First-principles data

Q: What does rSCAN give for Rb2ZnPtCl6 in No. 164 (remark: doubtful: a missing or small moment may come from starting with too little spin, or none)?
A: The density of states within about 0.2 eV of the Fermi level is 0.767 states/eV per atom.

Task: estimate the SevenNet-0+D3(BJ) (machine-learned potential) result for epsilon-GaTe in P-6m2.
Answer: volume 30 Å³ per atom
Experiment gives GaTe (C2/m) a volume of 29.94 Å³/atom (diffraction).